Calculated properties

compound  symmetry  system  theory  result  expt.
TiZrHfN₃  P3m1  -  PET-OMat-S (machine-learned potential)  bulk modulus 243 GPa  -
rhombohedral perovskite NbKO₃  -  +2% biaxial strain parallel to (0001), zero out-of-plane strain  HSE06 hybrid DFT  computed smallest direct gap 5.143 eV  -
HfZrO4  Pmmn  at 4.5 GPa  GGA-PBEsol  computed smallest direct gap 4.201 eV  -
CoNaCs₂F₆  R-3m  (0001) biaxial strain, ε = +0.5%  GGA-PBEsol  largest spin moment on one atom 2.987 μB; energy relative to the unstrained cell 0.168 meV/atom; mean in-plane stress, positive in tension 0.322 GPa  -
LiMoN2  R-3m  -  r2SCAN meta-GGA  density 5.646 g/cm³; mean distance to the nearest neighbour 2.100 Å; lattice constant a 2.952 Å; lattice constant c 15.31 Å; mean distance from the N site to its 6 nearest neighbours 2.130 Å  -
CoMn₅Sb₉  P4/n  -  GGA-PBE  formation energy 0.15 eV/atom  -
ordered Cd₀.₂₅Zn₀.₇₅Te  Cm  12 GPa  HSE06@PBE  computed smallest direct gap 1.694 eV  -
Cr₅W₃  Cmm2  -  PET-OMat-S (machine-learned potential)  lowest optical phonon at the zone centre (negative if imaginary) 53.87 cm⁻¹  -
GeSi₂N₄  Imma  -  HSE06@PBE  computed smallest direct gap 3.037 eV  -
GaV₂N  P6₃/mmc  -2% uniaxial strain parallel to [0001]  AM05  density of states within about 0.2 eV of the Fermi level 0.739 states/eV per atom  -
α-SnCsI₃  Pm-3m  ε = +1.6% along [001], all other strain components zero  HSE06 hybrid DFT  computed smallest direct gap 0.795 eV  -
rock-salt CsF  Fm-3m  (001) biaxial strain, ε = +1.5%  r2SCAN meta-GGA  computed smallest direct gap 6.134 eV  -
AuInSn3  Cc  -0.5% uniaxial strain along [001]  LAK  density of states within about 0.2 eV of the Fermi level 0.351 states/eV per atom  -
gray selenium (Se)  -  -  PBE+D3(BJ)  computed band gap 0.44 eV  band gap 1.8 eV (grey (trigonal))
TiNbWN3  Imm2  -  GGA-PBE  density of states within about 0.2 eV of the Fermi level 0.499 states/eV per atom  -
Pb₃Si₅  P1  same cell size and shape as Sn₃Si₅  GGA-PBE  density of states within about 0.2 eV of the Fermi level 0.455 states/eV per atom  -
NbTiO₄  Cmmm  same cell size and shape as TiVO₄  optB88-vdW  density of states within about 0.2 eV of the Fermi level 0.500 states/eV per atom  -
Co₆NbTi  P4/mmm  -  GGA-PBE  formation energy -0.22 eV/atom  -
HgCdSe2  P3m1  at 1 GPa  Stillinger-Weber (force field)  volume 27.4 Å³/atom  -
ordered Ta₀.₂₅Nb₀.₇₅As₀.₅P₀.₅  Cm  (010) biaxial strain, ε = +1.5%  GGA-PBEsol  computed band gap 0.00 eV  -
SrMn2BiO6  I4mm  -3.6% uniaxial strain along [100]  GGA-PBEsol  volume 11.2 Å³/atom  -
Cu2S  Pn-3m  -1.5% biaxial strain in the (001) plane  MACE-MPA-0 (machine-learned potential)  volume 20.3 Å³/atom  unstrained Cu2S (P43212): volume 15.02 Å³/atom (diffraction)
IrCuAl3  P3m1  -1.2% biaxial strain in the (10-10) plane  PET-MAD-S 1.6 (machine-learned potential)  energy relative to the unstrained cell 3.785 meV/atom; mean in-plane stress, positive in tension -3.423 GPa  -
Ba2ZrPbO6  Fm-3m  -  GGA-PBEsol  volume 15.1 Å³/atom  -